Simulation summary

We ran PBEsol+SOC on the (010) surface of Na3HoCl6 (P21/c) (7.2 Å film) and found that its largest spin moment on one atom is 3.688 μB and its largest orbital moment on one atom, in size is 3.330 μB.
We ran PBEsol on a (100)-oriented surface of Cr<sub>2</sub>MnZnF<sub>8</sub> (No. 12) (3.4 Å slab) (remark: not the ground state) and found that its largest spin moment on one atom is 4.190 μB.
When a (100)-oriented surface of SrFeB (No. 129) (3.7 Å slab) is calculated with r²SCAN (remark: doubtful), the largest spin moment on one atom is 1.952 μB.
We ran r²SCAN on EuCuSb (No. 194) and found that its largest spin moment on one atom is 6.925 μB.
When a (11-20)-oriented surface of hexagonal Gd<sub>2</sub>O<sub>3</sub> (3.7 Å slab) is calculated with HISS, the largest spin moment on one atom is 6.878 μB.
We ran revPBE0 on a neutral O monovacancy (site 3 of 8) in ScAlNb<sub>2</sub>O<sub>8</sub> (No. 8) (calculated in a cell of 36 atoms) (remark: doubtful: the result may have an error that comes from the set-up or the analysis) and found that its largest spin moment on one atom is 0.636 μB.
We ran r2SCAN+SOC on MgMnBi<sub>2</sub>S<sub>4</sub>Br<sub>2</sub> (No. 12) (remark: not the ground state) and found that its largest spin moment on one atom is 4.441 μB and its largest orbital moment on one atom, in size is 0.003 μB.
We ran HSE06 on a (001)-cut slab of Ba<sub>2</sub>CoN<sub>2</sub> (film thickness ~13 Å, plane indexed on the ordered lattice, P replacing the outermost N atoms) and found that its largest spin moment on one atom is 2.194 μB.
We ran BEEF-vdW on a (100)-oriented surface of CrSnO<sub>4</sub> (No. 119) (7.6 Å slab) and found that its largest spin moment on one atom is 1.996 μB.
When CaIrO3-type NaNiF<sub>3</sub> is calculated with PBEsol+U (remark: not the ground state), the largest spin moment on one atom is 1.829 μB. When NaNiF3 (orthorhombic, Pnma) is measured, the ordered moment is 2 μB (for Ni, 4.2 K).
When KFeCl<sub>3</sub> (No. 12) is calculated with PBEsol+SOC, the largest spin moment on one atom is 3.351 μB and the largest orbital moment on one atom, in size is 0.092 μB. Experiment gives KFeCl3 (Pnma) an ordered moment of 4.1 μB (for Fe, 4.2 K, neutron powder diffraction).
When AuCo$_3$N (Pm$\bar{3}$m, cubic) is calculated with HSE06 (remark: doubtful: the cells may be in different spin or electronic states, so their differences needn't come from the stated change), the largest spin moment on one atom is 1.931 μB.
When the (010) surface of La2ZnIrO6 (P21/c) (8.6 Å film) is calculated with HSE06, the largest spin moment on one atom is 0.568 μB.
When the (100) surface of FePd3Cu (Cmcm) (7.8 Å film) is calculated with LDA, the largest spin moment on one atom is 3.363 μB.
We ran PBEsol on a Li$_{2}$Te$_{3}$U(010) slab (C2/m) (slab thickness = 12.7 Å) and found that its largest spin moment on one atom is 2.074 μB.
We ran PBEsol on CoPtF<sub>6</sub> (No. 148) and found that its largest spin moment on one atom is 2.587 μB.